Calculations on the La-Pt compound La3Pt2 (No. 148) with r²SCAN yield an enthalpy of formation of -1.08 eV atom⁻¹.
Calculations on YSc2AlN4 (I-4m2) with revPBE (remark: doubtful: it includes the strain energy of another functional's geometry) yield an enthalpy of formation of -1.32 eV atom⁻¹.
Calculations on MgHg4S5 (I-4m2) with GGA-PBEsol yield an enthalpy of formation of -0.42 eV atom⁻¹.
Calculations on a nanosheet of S2Se2TaW (No. 8) (1 layer) with PET-OMAD-S (machine-learned potential) (remark: doubtful: it includes the strain energy of another functional's geometry) yield an enthalpy of formation of -0.86 eV atom⁻¹.
With DFT-LDA, we obtain for N2SiZn (No. 156) an enthalpy of formation of -0.98 eV atom⁻¹.
Calculations on Y3As2P (Immm) with GGA-PBEsol yield an enthalpy of formation of -1.61 eV atom⁻¹.
Calculations on the Ag-Cu-Sn compound AgCu5Sn2 (No. 38) with RPBE (remark: doubtful: it includes the strain energy of another functional's geometry) yield an enthalpy of formation of 0.13 eV atom⁻¹.
With GGA-PBEsol, we obtain for GeO8Sn2Zr (No. 82) an enthalpy of formation of -2.14 eV atom⁻¹.
With GGA-PBE, we obtain for a nanosheet of Al3GaIn4Se4Te4 an enthalpy of formation of -0.44 eV atom⁻¹.
Calculations on GeO4Zr (No. 65) with GGA-PBE (remark: doubtful: it includes the strain energy of another functional's geometry) yield an enthalpy of formation of -2.35 eV atom⁻¹.
Calculations on GeSi3C3Sn (P3m1) with SCAN (remark: doubtful: it includes the strain energy of another functional's geometry) yield an enthalpy of formation of 0.40 eV atom⁻¹.
With GGA-PBEsol, we obtain for the indium scandium aluminum oxide InScAl2O6 (No. 14) (remark: doubtful: it includes the strain energy of another functional's geometry) an enthalpy of formation of -2.69 eV atom⁻¹.
With r2SCAN+D3(BJ)-ATM, we obtain for Be3P2 (Ia-3) an enthalpy of formation of -0.30 eV atom⁻¹.
With DFT-LDA, we obtain for the yttrium aluminum scandium nitride YAlSc4N6 (No. 8) an enthalpy of formation of -2.15 eV atom⁻¹.
With r²SCAN, we obtain for BGaNP (No. 31) an enthalpy of formation of -0.51 eV atom⁻¹.
Calculations on AsP3S12Zr2 (No. 6) with GGA-PBEsol (remark: doubtful: it includes the strain energy of another functional's geometry) yield an enthalpy of formation of -0.74 eV atom⁻¹.
Calculations on the niobium phosphide NbP (No. 109) with rev-vdW-DF2 (remark: doubtful: it includes the strain energy of another functional's geometry) yield an enthalpy of formation of -1.05 eV atom⁻¹.
Calculations on AsNiSi (No. 216) with revPBE (remark: doubtful: it includes the strain energy of another functional's geometry) yield an enthalpy of formation of -0.01 eV atom⁻¹.
Calculations on a sheet of HfTaS2Te2 (P2/m) (1 layer) with PBE+D3(BJ) yield an enthalpy of formation of -0.83 eV atom⁻¹.
With r²SCAN, we obtain for the Ni-Ga compound Ni2Ga3 (No. 164) (remark: doubtful: it includes the strain energy of another functional's geometry) an enthalpy of formation of -0.43 eV atom⁻¹.
Calculations on GaAl3N4 (Cm) with PET-OMAD-S (machine-learned potential) yield an enthalpy of formation of -1.27 eV atom⁻¹.
Calculations on the titanium niobium silicide TiNbSi4 (No. 22) with RPBE (remark: doubtful: it includes the strain energy of another functional's geometry) yield an enthalpy of formation of -0.52 eV atom⁻¹.
With rev-vdW-DF2, we obtain for ordered MoS0.75Te1.25 (No. 6) an enthalpy of formation of -0.52 eV atom⁻¹.
With PET-OMat-S (machine-learned potential), we obtain for a nanosheet of Bi2GeTe4 (No. 160) (1 layer) (remark: doubtful: it includes the strain energy of another functional's geometry) an enthalpy of formation of -0.15 eV atom⁻¹.
Calculations on O8Si2SnTi (No. 156) with r²SCAN yield an enthalpy of formation of -2.65 eV atom⁻¹.
With DFT-LDA, we obtain for the niobium nickel silicide NbNiSi (No. 131) (remark: doubtful: it includes the strain energy of another functional's geometry) an enthalpy of formation of -0.12 eV atom⁻¹.
Calculations on α-FeO4S with revTPSS (remark: doubtful: it includes the strain energy of another functional's geometry) yield an enthalpy of formation of -1.19 eV atom⁻¹. Experiment gives it a formation enthalpy of -932 kJ/mol, or -1.61 eV/atom (powder, 298.15 K, enthalpy of solution).
Calculations on ordered W0.5Mo0.5O3 (No. 4) with GGA-PBEsol yield an enthalpy of formation of -2.12 eV atom⁻¹.
Calculations on YFe2Si2 (I4/mmm) with revPBE (remark: doubtful: it includes the strain energy of another functional's geometry) yield an enthalpy of formation of -0.64 eV atom⁻¹.
With GGA-PBE, we obtain for rhombohedral GeTe (remark: doubtful: it includes the strain energy of another functional's geometry) an enthalpy of formation of -0.07 eV atom⁻¹. Experimentally, it has a formation enthalpy of -7.8 kcal/mol (298 K).
Calculations on LiAg3O2 (Ibam) with PBEsol+D3 yield an enthalpy of formation of -0.67 eV atom⁻¹.
Calculations on CsNaF2 (R-3m) with GGA-PBEsol yield an enthalpy of formation of -2.74 eV atom⁻¹.